Within MGGAC, potassium cyanide (space group Pnma, orthorhombic) is found to have a calculated band-gap energy of 6.70 eV.
Within r2SCAN+SOC, Cu1 In3 S2 Sb2 (space group P-4m2, tetragonal) is found to have a calculated band-gap energy of 0.00 eV.
Ca1 Cr4 Mn1 Se8 (space group F-43m, cubic) ([111] axis strained uniaxially by +1%) was studied in HISS, where its calculated band-gap energy equals 1.59 eV.
Ti1 W3 (space group Fm-3m, cubic) was studied in mBEEF, where its calculated band-gap energy equals 0.00 eV.
In1 La1 Si1 Zn2 (space group I4mm, tetragonal) was studied in HSE06 hybrid DFT, where its calculated band-gap energy equals 0.00 eV.
Be2Pb2BiSb3 (space group C2) was studied in r2SCAN meta-GGA, where its calculated band-gap energy equals 0.00 eV.
Al1 As2 B2 P1 (space group Imm2, orthorhombic) ([010] axis strained uniaxially by -2%) was studied in HSE06 hybrid DFT, where its calculated band-gap energy equals 1.39 eV.
Ag2 Ru1 Sc3 (space group P4/mmm, tetragonal) ([001] axis strained uniaxially by +2%) was studied in DFT (PBEsol), where its calculated band-gap energy equals 0.00 eV.
SrCaO2 (space group P4/mmm) was studied in HSE06 hybrid DFT, where its calculated band-gap energy equals 4.94 eV.
Within revTPSS, CrC (space group Fm-3m) (+1.6% biaxial strain in the (110) plane, other dimensions held) is found to have a calculated band-gap energy of 0.00 eV.
Within HISS, K2SbO3F (space group I4mm) is found to have a calculated band-gap energy of 3.80 eV.
As measured, Ti (hexagonal) has a band gap of 0 eV (a metal, no gap). titanium (space group P6/mmm, hexagonal) was studied in r2SCAN-L, where its calculated band-gap energy equals 0.00 eV.
Zr3S2Se4 (space group P-3m1) was studied in HISS, where its calculated band-gap energy equals 1.26 eV.
Zr2TiVN4 (space group P3m1) was studied in HISS, where its calculated band-gap energy equals 0.00 eV.
Ir1 Mg1 Ta1 Zn1 (space group F-43m, cubic) was studied in rVV10, where its calculated band-gap energy equals 0.00 eV.
ordered Cd0.125Zn0.875S0.875Se0.125 (space group P3m1, trigonal) was studied in GW (G0W0 from PBE), where its calculated band-gap energy equals 1.77 eV.
Within HSEsol, Al1 Cd1 Ga1 S1 Se3 (space group P1, triclinic) is found to have a calculated band-gap energy of 2.85 eV.
AgCuCdSnSe3S (space group P1) was studied in HSE06 hybrid DFT, where its calculated band-gap energy equals 0.85 eV.
Within HSE06 hybrid DFT, Ba1 Ca2 O3 (space group Immm, orthorhombic) is found to have a calculated band-gap energy of 4.15 eV.
Within HSEsol, Al3 Pt2 (space group I4/mmm, tetragonal) is found to have a calculated band-gap energy of 0.00 eV.
Ga1 Si1 Ta1 Zn1 (space group I-4m2, tetragonal) was studied in SCAN, where its calculated band-gap energy equals 0.00 eV.
Within r2SCAN meta-GGA, B1 Ba1 La1 S4 (space group C2/m, monoclinic) is found to have a calculated band-gap energy of 2.44 eV.
Within HSE06 hybrid DFT, Cr1 Nb2 Zn1 (space group P4/mmm, tetragonal) (in the unit cell of Nb2MoZn) is found to have a calculated band-gap energy of 0.00 eV.
Al2BPAs2 (space group P3m1) (-1% biaxial strain in the (0001) plane) was studied in HSE12s, where its calculated band-gap energy equals 1.16 eV.
Within r2SCAN meta-GGA, Sb1 Sc1 Se1 (space group I4/mmm, tetragonal) (in the unit cell of ScAsSe) is found to have a calculated band-gap energy of 0.00 eV.
As measured, unstrained Co2MnGa (L2_1 full Heusler, Fm-3m) has a band gap of 0 eV (metallic, no gap). Heusler Co2MnGa (space group Fm-3m) (+1.6% uniaxial strain along [110]) was studied in HSE12, where its calculated band-gap energy equals 0.00 eV.
Within HSE06 hybrid DFT, erbium oxide fluoride (space group P4/nmm, tetragonal) is found to have a calculated band-gap energy of 4.35 eV.
Within HSE12, Hg1 In4 S1 Sb4 (space group R3m, rhombohedral) ([1-100] axis strained uniaxially by +1%) is found to have a calculated band-gap energy of 0.37 eV.
Al1 Ga3 In2 N6 (space group P3m1, trigonal) was studied in sX-LDA, where its calculated band-gap energy equals 1.41 eV.
La1 Pd4 Zn1 (space group Cmmm, orthorhombic) (ε_biax = -1.5% in the (100) plane) was studied in r2SCAN meta-GGA, where its calculated band-gap energy equals 0.00 eV.
Within r2SCAN+D3(BJ), Pt1 Se4 Sn1 (space group C2/m, monoclinic) is found to have a calculated band-gap energy of 0.47 eV.
Within HSE12s, Hf1 N4 Ta1 V2 (space group Pmm2, orthorhombic) is found to have a calculated band-gap energy of 0.00 eV.